Simulation summary

## Cd2 Hg1 S1 Se3 Zn1 (space group Cm)
Stillinger-Weber (force field) results
bulk modulus: 60 GPa

## Hg1 Mg4 O6 Zn1 (space group C2/m)
DFT (LDA) results
mean electron mass: 0.26 electron masses

## In3AlP4 (space group P-4m2)
B1WC results
theoretical smallest direct gap: 1.852 eV
measured: In3AlP4 (alloy, P63mc): band gap 2.05 eV (nanostructure, 300 K, cathodoluminescence)

## Cd2 Mg1 S3 Se1 Zn1 (space group Cm)
PET-OMAD-S (machine-learned potential) results
volume: 23.5 Å³ per atom

## NaBiSe2 (space group R-3m), on the lattice of NaErSe2
hybrid DFT (HSE06) results
theoretical smallest direct gap: 1.865 eV

## Ni4 W1 (space group I4/m), -1% uniaxial deformation along [100]
CHGNet 0.3.0 (machine-learned potential) results
lowest optical phonon at the zone centre (negative if imaginary): 110.0 cm⁻¹

## B2NP (space group P-4m2)
GFN1-xTB (tight binding) results
volume: 8.9 Å³ per atom

## Cd1 Se2 Sn1 (space group P6$_{3}$mc)
SevenNet-0 (machine-learned potential) results
remark: doubtful: it includes the strain energy of another functional's geometry
energy of formation: -0.34 eV per atom

## As1 S2 Sb2 (space group C2/m)
rVV10 results
lowest optical phonon at the zone centre (negative if imaginary): 24.60 cm⁻¹

## ordered Hf$_{0.5}$Zr$_{0.5}$Co$_{2}$ (space group F$\bar{4}$3m)
DFT (r2SCAN) results
lattice constant a: 6.820 Å
density: 10.59 g/cm³
mean distance to the nearest neighbour: 2.544 Å

## Au1 Cd1 I3 (space group C2/m)
SevenNet-0+D3(BJ) (machine-learned potential) results
remark: doubtful: it relaxed to a cell whose proportions differ from the given one's by over 8%
volume: 34.0 Å³ per atom

## BaSrLaCa3 (space group I4/mmm)
HSE12s results
theoretical band gap: 0.00 eV

## ordered AlAs$_{0.8}$Sb$_{0.2}$ (space group I$\bar{4}$)
PET-MAD-S 1.6 (machine-learned potential) results
bulk modulus: 63 GPa

## Bi1 Ir1 Ti6 (space group Pm$\bar{3}$), +0.5% equibiaxial strain in (001)
PET-OMat-S (machine-learned potential) results
volume: 17.2 Å³ per atom

## Sc$_{2}$O$_{2}$S (scandium oxysulfide) (space group P$\bar{3}$m1)
HSE06+BSE results
binding energy of the lowest direct exciton: 0.359 eV
energy of the lowest bright exciton: 3.793 eV
refractive index at 589 nm with excitons: 2.529

## ordered Sn$_{0.375}$Si$_{0.625}$ (space group I$\bar{4}$2m)
vdW-DF3-opt2 results
hole mass (harmonic mean over directions): 0.121 m_e